DFT results

A two-dimensional crystal of SnSc$_{2}$Se$_{4}$ was studied in rev-vdW-DF2, where its avg. NN distance r$_{NN}$ equals 2.678 Å, its geometric thickness (center to center of the outermost atoms) equals 10.87 Å, its unit cell dimension a equals 3.860 Å and its mean distance d$_{avg}$ of the 6 nearest atoms from the Sc site equals 2.727 Å. Co$_{2}$Pd (P$\bar{3}$m1) ((0001) in-plane biaxial strain of +0.75%) was studied in LDA, where its unit cell dimension a equals 2.583 Å, its lattice constant c equals 6.112 Å, its ρ equals 10.55 g/cm³, its avg. NN distance r$_{NN}$ equals 2.437 Å, its shortest Pd nearest-neighbour distance equals 2.583 Å and its maximum first-shell Pd–neighbour separation r$_{max}$ equals 2.607 Å. Within PBEsol, SmMn$_{2}$Si$_{2}$ (I4/mmm) ((001) in-plane biaxial strain of -2%) is found to have a unit cell dimension a of 3.800 Å, a lattice constant c of 10.60 Å, a ρ of 6.865 g/cm³, an avg. NN distance r$_{NN}$ of 2.464 Å, a shortest Mn nearest-neighbour distance of 2.334 Å and a maximum first-shell Mn–neighbour separation r$_{max}$ of 2.334 Å. In experiments on unstrained SmMn2Si2 (tetragonal ThCr2Si2-type, I4/mmm), a = 3.973, c = 10.503 Å (300 K, powder XRD). Within GW (G₀W₀@LDA), KSr2AsBr2 (P-6m2) is found to have a theoretical band gap of 0.98 eV. Within HSE06, a two-dimensional crystal of Sb$_{2}$S$_{3}$ (antimony trisulfide) is found to have an IP of 6.05 eV. FeNi$_{3}$AgAl$_{3}$ (P4mm) was studied in LDA, where its density of states within about 0.2 eV of the Fermi energy equals 0.592 states/eV per atom. t-zirconia was studied in PBE, where its theoretical band gap equals 4.02 eV. As measured, ZrO2 (P42/nmc) has a band gap of 5.8 eV (tetragonal). Within LDA, 10H-zinc sulfide (P6$_{3}$mc) ((10$\bar{1}$0) in-plane biaxial strain of +3%) is found to have an electron effective mass of 0.14 mₑ. In experiments on unstrained ZnS (phase not stated), the electron mass is 0.28 m_e (300 K). Within MACE-MPA-0 (machine-learned potential), La$_{2}$TiMnO$_{6}$ (Fm$\bar{3}$m) (remark: without LO-TO splitting) is found to have a maximum zone-center phonon frequency (no LO-TO splitting) of 668 cm^-1. Within LDA, Zn$_{5}$HgS$_{6}$ (P3m1) is found to have an orientationally averaged effective hole mass (harmonic average) of 0.483 mₑ, a Voigt–Reuss–Hill shear modulus of 31.70 GPa, an E$_{VRH}$ of 84.17 GPa, an elastic stiffness constant C$_{11}$ of 121.6 GPa and an elastic stiffness constant C$_{12}$ of 61.06 GPa. Within PBE, Cr3BSb (Cmcm) is found to have a ΔE$_{f}$ of 0.15 eV/atom. CuNbO3 (R-3c) (-2.4% uniaxial strain along [1-100]) was studied in LDA, where its average volume per atom equals 10.6 A^3/atom. As measured, unstrained CuNbO3 (C2/m) has a volume of 13.54 Å³/atom (diffraction).